First-principles data

GeHfO4 [P21/m] (-1.5% uniaxial strain along [100]) was studied in PBEsol, where its calculated Eg^dir equals 4.296 eV.
hexagonal Bi1 Cl1 Te1 [P63mc] (+2% biaxial (0001) strain at constant perpendicular cell length) was studied in revPBE+D3(BJ) (remark: without LO-TO splitting), where its highest-frequency Γ mode without LO–TO splitting equals 194 cm-1.
BaTiO3 [Amm2] (+3% biaxial strain in the (001) plane, other dimensions held) was studied in PBEsol, where its strain energy Es equals 23.50 meV atom⁻¹ and its average in-plane stress (σxx + σyy)/2 (tensile > 0) equals 9.475 GPa.
trigonal As1 B3 P1 Sb1 [P3m1] was studied in PET-MAD-S 1.6 (machine-learned potential), where its single-crystal elastic constant C44 equals 97.64 GPa, its Poisson's ratio from the Hill-averaged bulk and shear moduli equals 0.180, its hardness (Vickers, empirical estimate) equals 16.51 GPa, its longitudinal wave velocity of the polycrystalline aggregate equals 7.491 km/s, its vt (polycrystal) equals 4.678 km/s and its θD^el equals 630.6 K.
Within CHGNet 0.3.0+D3(BJ) (machine-learned potential), a nanosheet of Mo1 Te2 (remark: without LO-TO splitting) is found to have a highest-frequency Γ mode without LO–TO splitting of 249 cm-1.
Within WC, CaMnFeP2 [I-4m2] (-1% biaxial strain in the (001) plane) is found to have an electronic DOS in a window of about ±0.2 eV centered on the Fermi energy of 0.896 states/eV per atom, a strain energy Es of 2.536 meV atom⁻¹ and an average in-plane stress (σxx + σyy)/2 (tensile > 0) of -2.844 GPa.
Within PBE, cubic As1 Se1 [Fm-3m] is found to have a density of 5.841 g/cm³, a mean NN distance of 2.797 angstrom, a lattice parameter a of 5.593 angstrom and an average nearest-neighbor distance at the 6-coordinate Se site of 2.797 angstrom. In experiments on As1 Se1 (monoclinic, P21/c), the density is 4.811 g/cm³.
orthorhombic Fe1 Ni1 Pd1 Pt1 [Pmm2] (+3.6% biaxial (001) strain at constant perpendicular cell length) was studied in PBE, where its magnetization M equals 1.15 μB/atom.
monoclinic Mo1 Re2 Zr1 [P2/m] (at a pressure of 10 GPa) was studied in PBE, where its atomic volume equals 15.9 Å³/atom.
cubic Ag1 I1 [F-43m] was studied in SevenNet-0+D3(BJ) (machine-learned potential), where its atomic volume equals 34.4 Å³/atom. In experiments on it, the volume is 34.31 Å³/atom (diffraction).
Within r²SCAN, trigonal Al5 Ga1 P6 [P3m1] is found to have a calculated Eg^dir of 2.657 eV.
Within r²SCAN, orthorhombic Al1 Ru5 Ta2 Ti2 [Amm2] (uniaxially strained by +2% along [001], zero transverse strain) is found to have a strain energy Es of 6.743 meV atom⁻¹ and a uniaxial stress σ (positive in tension) of 7.614 GPa.
B2 MgAg [Pm-3m] (+3% biaxial strain in the (001) plane, other dimensions held) was studied in PBE (remark: without LO-TO splitting), where its highest-frequency Γ mode without LO–TO splitting equals 173 cm-1.
InBNSb [P3m1] was studied in PBEsol, where its enthalpy of formation equals 0.11 eV/atom.
cubic perovskite SrCoO3 (+1% (001) biaxial strain) was studied in RPBE, where its magnetization M equals 0.48 μB/atom. Experimentally, unstrained SrCoO3 (cubic perovskite, Pm-3m) has a saturation moment per atom of 0.5 μB.
GeSn7 [P-43m] was studied in PW91, where its enthalpy of formation equals 0.02 eV/atom.